Calculated properties

Within r2SCAN, AuZn<sub>2</sub>O<sub>3</sub> (C2/m) is found to have a calculated direct band gap of 0.54 eV. Si<sub>3</sub>O<sub>6</sub>Br (C2/m) was studied in HSE06, where its calculated direct band gap equals 2.95 eV and its bandgap calculated with spin–orbit coupling (SOC) equals 2.80 eV. Within r2SCAN+U, In<sub>2</sub>Mg<sub>2</sub>O<sub>5</sub> (C2/c) (spin-paired calculation) is found to have a calculated direct band gap of 2.67 eV. Mg3Al2Si3O12 (Ia-3d) was studied in HSE06, where its calculated direct band gap equals 7.11 eV. In experiments on it, the band gap is 8.7 eV (pyrope, 300 K, normal-incidence specular reflectance). Os<sub>2</sub>MgO<sub>6</sub> (Pnn2) was studied in HSE06, where its calculated direct band gap equals 2.00 eV, its crystal density equals 8.06 g/cm^3 and its energy relative to the most stable decomposition products equals 62 meV per atom. Within r2SCAN+rVV10, ScFeGeSe<sub>5</sub> (P2<sub>1</sub>/m) is found to have a calculated direct band gap of 0.43 eV. Ga<sub>2</sub>SrO<sub>3</sub>Se (P-31c) was studied in r2SCANh, where its calculated direct band gap equals 4.05 eV, its bandgap calculated with spin–orbit coupling (SOC) equals 3.71 eV, its crystal density equals 4.95 g/cm^3 and its energy relative to the most stable decomposition products equals 38 meV per atom. Within r2SCAN, TaTiN<sub>3</sub> (C2/m) is found to have a calculated direct band gap of 1.66 eV. Within HSE06, AgCsI<sub>2</sub> (I4/mcm) is found to have a calculated direct band gap of 3.69 eV. V<sub>2</sub>NbO<sub>6</sub> (C2/m) was studied in r2SCAN+U, where its calculated direct band gap equals 1.15 eV. Within r2SCANh, MnHgCu<sub>3</sub>SbO<sub>6</sub> (C2) is found to have a calculated direct band gap of 1.11 eV, a crystal density of 6.77 g/cm^3 and an energy relative to the most stable decomposition products of 115 meV per atom. Mn<sub>3</sub>Bi<sub>2</sub>O<sub>9</sub> (I23) was studied in r2SCAN+U, where its calculated direct band gap equals 1.63 eV. Within HSE06, NbHfSrKO<sub>6</sub> (F-43m) is found to have a calculated direct band gap of 3.95 eV and a bandgap calculated with spin–orbit coupling (SOC) of 3.89 eV. Within HSE06, C<sub>3</sub>H (R-3m) is found to have a calculated direct band gap of 4.76 eV. ZnFe2S4 (Pc) was studied in HSE06, where its calculated direct band gap equals 2.28 eV, its crystal density equals 3.35 g/cm^3 and its energy relative to the most stable decomposition products equals 63 meV per atom. Within r2SCAN, In2SiO5 (P-1) is found to have a calculated direct band gap of 3.12 eV. Within HSE06, NiSO4·H2O (C2/c) is found to have a calculated direct band gap of 5.58 eV. Within r2SCANh, MgBe2H6 (C2/c) is found to have a calculated direct band gap of 6.20 eV, a crystal density of 0.99 g/cm^3 and an energy relative to the most stable decomposition products of 11 meV per atom. Within r2SCAN+rVV10, AgBi2GaO5 (P21) is found to have a calculated direct band gap of 2.42 eV. GaSiBO<sub>5</sub> (P1) was studied in r2SCAN, where its calculated direct band gap equals 4.03 eV. PtCuY<sub>2</sub>Ba<sub>2</sub>O<sub>8</sub> (Pnma) was studied in r2SCAN+U, where its calculated direct band gap equals 1.15 eV. Within r2SCAN+rVV10, In<sub>2</sub>GeTe<sub>4</sub> (P2<sub>1</sub>/m) is found to have a calculated direct band gap of 0.57 eV. Within HSE06, CdCoS2 (R3m) is found to have a calculated direct band gap of 2.92 eV, a crystal density of 4.37 g/cm^3 and an energy relative to the most stable decomposition products of 39 meV per atom. Within r2SCAN, RuSiO<sub>3</sub> (C2/c) (spin-paired calculation) is found to have a calculated direct band gap of 0.60 eV. Within HSE06, K3MnGa2O6(OH)4 (P1) is found to have a calculated direct band gap of 1.97 eV and a bandgap calculated with spin–orbit coupling (SOC) of 1.97 eV. OsSb2O6 (C2/c) was studied in HSE06, where its calculated direct band gap equals 1.60 eV and its crystal density equals 7.65 g/cm^3. Within HSE06, AuKO<sub>2</sub> (Cmcm) is found to have a calculated direct band gap of 3.73 eV. ordered GaAs<sub>0.8</sub>P<sub>0.2</sub> (P-4m2) was studied in r2SCAN+rVV10, where its calculated direct band gap equals 1.13 eV. When GaAs0.8P0.2 (alloy, F-43m) is measured, the band gap is 1.62 eV (300 K). Mn<sub>2</sub>CsSbBr<sub>2</sub> (P-4m2) was studied in r2SCAN, where its calculated direct band gap equals 1.63 eV. SnCd<sub>2</sub>SiP<sub>4</sub> (I-4) was studied in HSE06, where its calculated direct band gap equals 1.96 eV and its bandgap calculated with spin–orbit coupling (SOC) equals 1.95 eV. Within r2SCAN+U, Ti<sub>3</sub>Fe<sub>8</sub>O<sub>18</sub> (Cm) is found to have a calculated direct band gap of 1.67 eV. Within r2SCAN, ZrLu<sub>2</sub>O<sub>5</sub> (P-1) is found to have a calculated direct band gap of 4.31 eV.